First-principles data

PET-OMat-S (machine-learned potential) run on LaRuZnB2 (space group I-4m2, #119) finished: volume = 15.1 Å³ per atom
MACE-MPA-0 (machine-learned potential) run on Al2Si2O7 (space group C2/m, #12) finished: volume = 10.1 Å³ per atom
rev-vdW-DF2 run on Ca2RhPt3 (space group R-3m, #166) finished: volume = 18.4 Å³ per atom
PET-OMAD-S (machine-learned potential) run on In2Al2PAs3 (space group P3m1) finished: volume = 24.8 Å³ per atom
r²SCAN run on YTiNO2 (space group I212121) finished: volume = 11.5 Å³ per atom
SevenNet-0 (machine-learned potential) run on YCd2AsO6 (space group R3) finished: volume = 12.6 Å³ per atom
LDA run on Al4N3As (space group Pmm2, #25) finished: volume = 12.2 Å³ per atom
HISS run on CaSc2In3 (space group P2/m, #10) finished: volume = 24.3 Å³ per atom
GGA-PBEsol run on NaIn2GaI4 (space group P2/m, #10), +0.75% uniaxial strain along [001] finished: volume = 36.3 Å³ per atom
HSE06+D3(BJ) run on SeO2 (space group C2/c) (remark: doubtful: it relaxed to a cell whose proportions differ from the given one's by over 8%) finished: volume = 14.7 Å³ per atom [measured: SeO2 (P42/mbc): volume = 14.58 Å³/atom (139 K, diffraction)]
GGA-PBEsol run on Ag3AlGa2S6 (space group P31m, #157) finished: volume = 18.2 Å³ per atom
MACE-MPA-0 (machine-learned potential) run on LaRh2Zn2B (space group P4/mmm) finished: volume = 16.8 Å³ per atom
HSE run on KNaPH (space group P3m1, #156) finished: volume = 23.2 Å³ per atom
HSE run on Ru2Co3 (space group C2/m) (remark: doubtful) finished: volume = 12.8 Å³ per atom
GGA-PBEsol run on Rb2CdCl4 (rubidium tetrachlorocadmate) (space group I4/mmm, #139) finished: volume = 30.8 Å³ per atom
GGA-PBEsol run on SrCa5S2Se4 (space group C2/m, #12) finished: volume = 25.0 Å³ per atom